DFT results

SnCd4S2Te3 (space group I4mm) by PBEsol → formation energy per atom -0.31 eV atom⁻¹
rhombohedral MgGeO3 (space group R-3, #148), R-3 order with 62% unlike pairs by rigid-ion Morse (force field) → V/N 10.0 A^3/atom [measured: MgGeO3 (C2/c): volume 10.88 Å³/atom (293 K, diffraction)]
rhombohedral CeIr3 (space group R-3m, #166), -0.8% uniaxial strain along [11-20] by BEEF-vdW → D(E) averaged from about 0.4 eV below to about 0.4 eV above EF 1.896 states/eV per atom, elastic strain energy 0.723 meV per atom, σ_uniaxial (tensile > 0) -1.480 GPa
Zr2PtNi3Si4 (space group P-4m2) by r2SCAN → V/N 14.1 A^3/atom
Fe6InSb (space group P4/mmm), +1.2% biaxial strain in the (001) plane by r2SCAN → computed bandgap energy 0.00 eV
tetragonal Hf4PtPd (space group P4/mmm, #123), +1.5% biaxial strain in the (001) plane by MACE-MPA-0 (machine-learned potential) → elastic strain energy 4.373 meV per atom, mean in-plane stress (negative in compression) 2.482 GPa
rhombohedral C3H12GaN (space group R3m, #160) by PET-MAD-S 1.6+D3(BJ) (machine-learned potential) → V/N 9.5 A^3/atom [measured: volume 9.78 Å³/atom (150 K, diffraction)]
tetragonal Au5PbGe (space group P4/mmm, #123) by HSEsol (remark: without LO-TO splitting) → highest phonon wavenumber at q = 0 (without LO–TO splitting) 175 cm-1
tetragonal WRhPtPd (space group P4mm, #99) by r²SCAN+rVV10 → D(E) averaged from about 0.4 eV below to about 0.4 eV above EF 0.755 states/eV per atom
BaIrRhP2 (space group I-4m2) by PET-OMat-S (machine-learned potential) → lowest zone-centre optic mode frequency (negative when imaginary) 72.06 cm-1
tetragonal InAlPSb (space group P-4m2, #115) by TASK → directionally averaged hole effective mass (harmonic mean) 0.220 m_0
trigonal AuCuBr6 (space group P3, #143) by PET-OMAD-S (machine-learned potential) → speed of sound (shear waves, polycrystal) 1.211 km s⁻¹, Debye characteristic temperature from elastic data 136.3 K
Pb8S5Se3 (space group C2/m), C2/m order with 38% unlike pairs by PET-OMat-S (machine-learned potential) → V/N 28.2 A^3/atom
cubic CoPt7 (space group Fm-3m, #225), -2% biaxial strain in the (001) plane by HISS → computed bandgap energy 0.00 eV
trigonal Nb2Sn2S7Se (space group P3m1, #156) by HSE06 (remark: doubtful: it includes the strain energy of another functional's geometry) → formation energy per atom -0.69 eV atom⁻¹
orthorhombic TiAg5 (space group Cmmm, #65) by HSE06 → D(E) averaged from about 0.2 eV below to about 0.2 eV above EF 0.306 states/eV per atom, spin polarization near the Fermi level -8.99 %, largest local magnetic moment (spin contribution) 1.505 Bohr magnetons
Hf3InP (space group Cmcm), +2.4% uniaxial strain along [010] by HISS → computed bandgap energy 0.00 eV
cubic PtAsS (space group P2_13, #198), on the lattice of PtSbS by PBEsol → computed bandgap energy 0.00 eV
Zr2N2Te (space group Immm) by r2SCAN → directionally averaged hole effective mass (harmonic mean) 0.690 m_0, median energy of optical excitations 4.316 eV
Li2CdSiS2Se2 (space group Pc) by r2SCAN → formation energy per atom -1.06 eV atom⁻¹
cubic CsHgCl3 (space group Pm-3m, #221), on the lattice of CsPbCl3 by LDA (remark: doubtful: a control may not isolate what it is meant to, or may not be quite as described) → elastic stiffness c44 8.49 GPa
monoclinic Ba2BiTaO6 by GLLB-SC → computed minimum direct energy gap 4.356 eV [measured: Ba2BiTaO6 (R-3): band gap 3.2 eV (film, 40 nm, optical absorption)]
hexagonal Ti2TaCu6 (space group P6/mmm, #191), at 4.5 GPa by EAM (force field) → V/N 13.4 A^3/atom
orthorhombic Ta3Nb2Fe (space group Cmmm, #65), spins alternating (010) planes by HSE06 → computed bandgap energy 0.00 eV